CdCr2Te4 [Fd-3m] by r²SCAN -> density 6.07 g/cm³, energy above competing phases -2 meV/atom, cohesive energy 2.94 eV/atom
cubic perovskite CaH3Ni by r²SCAN -> density 3.94 g/cm³, energy above competing phases -22 meV/atom, cohesive energy 3.27 eV/atom, states at Fermi level 0.16 per eV per atom
rhombohedral F6K4Ru [No. 167] by r²SCAN -> density 3.39 g/cm³, energy above competing phases 98 meV/atom, cohesive energy 3.92 eV/atom
tetragonal ordered Ga0.75Al0.25P [No. 121] by r²SCAN -> density 3.67 g/cm³, energy above competing phases 3 meV/atom, cohesive energy 3.78 eV/atom
HfTa11C6 [P-3m1] by r²SCAN -> density 14.83 g/cm³, energy above competing phases 32 meV/atom, cohesive energy 8.43 eV/atom, states at Fermi level 0.27 per eV per atom
HgCd2BeTe4 [P-4m2] by r2SCAN+rVV10 -> density 6.26 g/cm³, energy above competing phases 49 meV/atom, cohesive energy 2.53 eV/atom
cubic CdIn6Sb4Se4 [No. 216] by r2SCAN+rVV10 -> density 5.30 g/cm³, energy above competing phases 77 meV/atom, cohesive energy 2.98 eV/atom
orthorhombic O3Sc2 [No. 38] by r²SCAN -> density 3.33 g/cm³, energy above competing phases 125 meV/atom, cohesive energy 7.04 eV/atom [measured: O3Sc2 (Ia-3): density = 3.88 g/cm³, cohesive energy = 7.03 eV per atom (with the zero-point motion left in, extrapolated to 0 K, from enthalpies of formation and atomisation)]
orthorhombic AsGeIr [No. 31] by r2SCAN+rVV10 -> density 11.13 g/cm³, energy above competing phases 2 meV/atom, cohesive energy 5.32 eV/atom
rhombohedral Au4HPt [No. 166] by r2SCAN+D4 -> density 18.13 g/cm³, states at Fermi level 0.27 per eV per atom
cubic CdLiSb [No. 216] by r2SCAN+rVV10 -> density 5.45 g/cm³, energy above competing phases -47 meV/atom, cohesive energy 2.37 eV/atom
cubic COs3Sc [No. 221] by r²SCAN -> density 15.34 g/cm³, energy above competing phases 239 meV/atom, cohesive energy 7.25 eV/atom, states at Fermi level 0.43 per eV per atom